Rb2InBiBr6 (R3) by PBEsol → volume 39 Å³ per atom
trigonal Ca1 In2 Li2 Y1 (P3̄m1, No. 164) by vdW-DF2 (remark: doubtful: it includes the strain energy of another functional's geometry) → energy of formation -0.3 eV per atom
hexagonal Mg3 Ni4 Sr2 Zn3 (P6/mmm, No. 191) by OFR2 → density of states within about 0.4 eV of the Fermi level 0.512 states/eV per atom, energy relative to the Cmmm order 6.356 meV/atom
orthorhombic Co3 Mn2 Pd1 (Amm2, No. 38) by PBEsol (remark: doubtful) → net moment 0.1 μB per atom
CaF2 (Fm-3m), +1% uniaxial strain along [111], other dimensions held by mBJ → computed smallest direct gap 10.19 eV [lab value: unstrained CaF2 (fluorite, Fm-3m): smallest direct gap 11.7 eV (single crystal, Γ15-Γ1 interband transition, above exciton peak, reflection spectra)]
triclinic C₂₀H₂₀S₂ (P1̄, No. 2), at 0.5 GPa by r2SCAN+D3(BJ) → mean electron mass 2.47 electron masses
monoclinic Al8 C2 O1 S7 (Cm, No. 8) by HSE06 → volume 19 Å³ per atom
monoclinic Bi1 O3 Sc1 (Cc, No. 9), +0.75% uniaxial strain along [001] by MACE-MPA-0+D3(BJ) (machine-learned potential) → volume 14 Å³ per atom [lab value: unstrained Bi1 O3 Sc1 (C2): volume 13.73 Å³/atom (diffraction)]
Hf₂CSe MAX phase by rSCAN → energy of formation -1.4 eV per atom
tetragonal Ca3 Y1 (P4/mmm, No. 123) by PBEsol → density of states within about 0.2 eV of the Fermi level 1.843 states/eV per atom, mean Fermi velocity 1.652 10⁵ m/s, energy relative to the P4/nmm structure 60.20 meV/atom
Bi3S4 (R-3m) by optB88-vdW → computed band gap 0.0 eV
trigonal Bi3 Co2 La9 Ni1 (P3̄m1, No. 164), -2.4% uniaxial strain along [1-100] by r2SCAN (remark: doubtful: the cells may differ in a second way, such as a distortion that only some of them made, so their differences needn't come from the stated change) → density of states within about 0.4 eV of the Fermi level 0.922 states/eV per atom
cubic Fe1 Ge1 Mn1 Rh1 (F4̄3m, No. 216), -0.8% biaxial strain in the (111) plane by PBEsol → net moment 1.0 μB per atom
rhombohedral Mo1 S1 Sc2 (R3̄m, No. 166) by SCAN → volume 19 Å³ per atom
tetragonal Pt1 Ta4 Ti5 (P4/mmm, No. 123) by EAM (force field) (remark: without LO-TO splitting) → top optical phonon 233 cm⁻¹
L21 ZrPd₂In by SevenNet-l3i5 (machine-learned potential) → longitudinal speed of sound in a polycrystal 4.344 km/s, transverse speed of sound in a polycrystal 1.680 km/s, elastic Debye temperature 215.3 K [lab value: Debye temperature 236 K (Heusler, ceramic, calorimetric, specific heat)]
trigonal F18 Fe3 K4 Na5 (P3̄m1, No. 164) by PBE+U → lattice constant a 5.912 Å, lattice constant c 15.33 Å
Ga2Se3 (Pnma), on the lattice of Sb2Se3 by r2SCAN+rVV10 (remark: doubtful) → refractive index at 193 nm 1.753, extinction coefficient at 193 nm 1.849 [lab value: unstrained Ga2Se3 (F-43m): refractive index 2.7 (Wemple-DiDomenico fit to the index from reflectance below the gap)]
tetragonal Al2 La1 O6 Sc1 (P4/mmm, No. 123), +0.75% shear strain between [100] and [001] by mBJ → hole mass (harmonic mean over directions) 0.892 m_e
monoclinic Ge4 Ti3 Zr2 (P2₁/c, No. 14), +0.8% biaxial strain in the (001) plane by PET-OMat-S (machine-learned potential) → volume 17 Å³ per atom
Ag4S3 (I41/amd) by r2SCAN → volume 24 Å³ per atom
Co4Pd5PtNi2 (P1), P1 order with 40% unlike pairs by HSE06 (remark: doubtful: the cells may be in different spin or electronic states, so their differences needn't come from the stated change) → density of states within about 0.4 eV of the Fermi level 0.332 states/eV per atom, spin polarisation near the Fermi level -28.62 %, largest spin moment on one atom 2.329 μB
tetragonal O1 Ti2 Zr2 (P4/mmm, No. 123), +1.6% biaxial strain in the (110) plane by PBEsol+DMFT → largest lasting moment of a d shell in the paramagnet 0.289 μB, largest instantaneous moment of a d shell 1.676 μB, mass enhancement of the quasiparticles 1.211
orthorhombic Ca1 Hf1 N2 (Imma, No. 74), P-1 order by r2SCAN → density of states within about 0.4 eV of the Fermi level 0.072 states/eV per atom, energy relative to the R-3m order 176.9 meV/atom